Calculated properties

SrCuIn2Ge (I4mm) by GGA-PBEsol -> lowest optical phonon at the zone centre (negative if imaginary) 76.41 cm⁻¹, resistivity from phonons at 300 K (in the basal plane) 10.12 μΩ cm, resistivity from phonons at 300 K (along c) 34.13 μΩ cm, electron-phonon coupling constant λ 0.274, electrons' mean free path at 300 K 15.94 nm
Ta2WVC2 (Pm) by PET-OMat-S (machine-learned potential) -> volume 12.9 Å³/atom
CdZn5O6 (C222) by r2SCAN meta-GGA -> density 5.951 g/cm³, mean distance to the nearest neighbour 1.992 Å, lattice constant a 4.645 Å, lattice constant b 13.85 Å, lattice constant c 4.643 Å, mean distance from the Cd site to its 4 nearest neighbours 2.173 Å
Zn₂K₃RbSe₄ (#8) by r2SCAN meta-GGA -> hole mass (harmonic mean over directions) 1.736 m_e, highest zone-centre vibration of the computed cell 221.3 cm⁻¹, energy of mixing from K2ZnSe2 and Rb2ZnSe2 in the Ibam structure 3.117 meV/atom
RbIO₃ (#160) by r2SCAN meta-GGA -> lowest optical phonon at the zone centre (negative if imaginary) 77.84 cm⁻¹, mean electronic relative permittivity 3.316, long-wavelength refractive index (mean over directions) 1.821, birefringence (extraordinary less ordinary index) -0.133
Zr₂SrCa₂O₇ (#139) by r2SCAN meta-GGA (remark: doubtful: two programs disagree under PBEsol) -> formation energy -3.42 eV/atom
AlNaAsH (#186), -2% axial strain in the [112̄0] direction by r2SCAN meta-GGA -> static dielectric constant 9.9
Ag₂ZnPt (#99) by PBEsol+SOC -> density of states within about 0.2 eV of the Fermi level 0.268 states/eV per atom, mean Fermi velocity 9.850 10⁵ m/s
Au₃In₂Sb₅ (#160) by GGA-PBEsol -> formation energy 0.12 eV/atom
HfO (#189) by MACE-MPA-0 (machine-learned potential) -> volume 12.6 Å³/atom
AgSr₂As (#225) by BEEF-vdW -> shear modulus (Hill average) 22.42 GPa, Young's modulus (Hill average) 55.06 GPa, elastic constant C11 80.01 GPa, elastic constant C12 10.58 GPa, elastic constant C44 16.61 GPa
wurtzite GaP (#186), (112̄0) biaxial strain, ε = +1.5% by r2SCAN meta-GGA -> theoretical band gap 1.59 eV; vs lab value: GaP (P63mc): band gap 2.19 eV (nanostructure, film, 10 K, photoluminescence excitation)
W₂TaB₆ (#166) by N12 -> formation energy -0.45 eV/atom
CdLa3O (Pm-3m), +2% uniaxial strain along [110] by HSE12s -> lowest optical phonon at the zone centre (negative if imaginary) 73.31 cm⁻¹
PbZnK₂O₄ (#10), cell parameters taken from K₂CdPbO₄ by HSE06 hybrid DFT -> theoretical band gap 2.26 eV
ZnPd₂Pt₂ (#12) by r²SCAN+SOC -> density of states within about 0.4 eV of the Fermi level 0.896 states/eV per atom
GaAg₂LuS₄ (#82) by r2SCAN meta-GGA -> formation energy -1.00 eV/atom
ReV₃ (#225) by LAK -> volume 14.0 Å³/atom
AuNaICl (#160) by GGA-PBEsol -> hole mass (harmonic mean over directions) 1.167 m_e, elastic constant C11 11.68 GPa, elastic constant C12 7.82 GPa, elastic constant C13 13.56 GPa, elastic constant C33 52.66 GPa
NbSnK₂O₆ (#225) by GGA-PBEsol -> bulk modulus 157 GPa
SnZrHfS₆ (#8) by vdW-DF3-opt1 -> hole mass (harmonic mean over directions) 0.663 m_e, energy of mixing from Zr2SnS6 and Hf2SnS6 in the C2/m structure 0.191 meV/atom
CdYSi (#189), cell parameters taken from YAgSi by LDA (VWN) -> theoretical band gap 0.00 eV
TaNb5AsBi5 (Imm2) by r2SCAN meta-GGA -> formation energy 0.16 eV/atom
Mg₃GeO (#221) by GGA-PBEsol (remark: without LO-TO splitting) -> highest zone-center phonon frequency 420 cm-1
CaF2 (Pnnm) by HSE06 hybrid DFT -> theoretical smallest direct gap 8.979 eV; vs lab value: CaF2 (Fm-3m): smallest direct gap 12.1 eV (far-UV reflectance)
AlTiMg₂ (#123) by MACE-MPA-0 (machine-learned potential) -> volume 18.5 Å³/atom
LuInOSe2 (P4/nmm) by r2SCAN meta-GGA -> volume 20.6 Å³/atom
CaRhGa3 (I4mm) by BEEF-vdW -> formation energy -0.52 eV/atom
Rb2NaInF6 (Fm-3m) by WC -> volume 16.5 Å³/atom
glaserite-type V₂ScK₃O₈ by GGA-PBEsol -> volume 15.1 Å³/atom; vs lab value: volume 15.36 Å³/atom (293 K, diffraction)
Al₈CoTi₂ (#123), cell parameters taken from Zr₂CoAl₈ by GGA-PBEsol -> theoretical band gap 0.00 eV
ordered W₀.₇₅Mo₀.₂₅Si₂ (#123) by GGA-PBEsol -> bulk modulus 229 GPa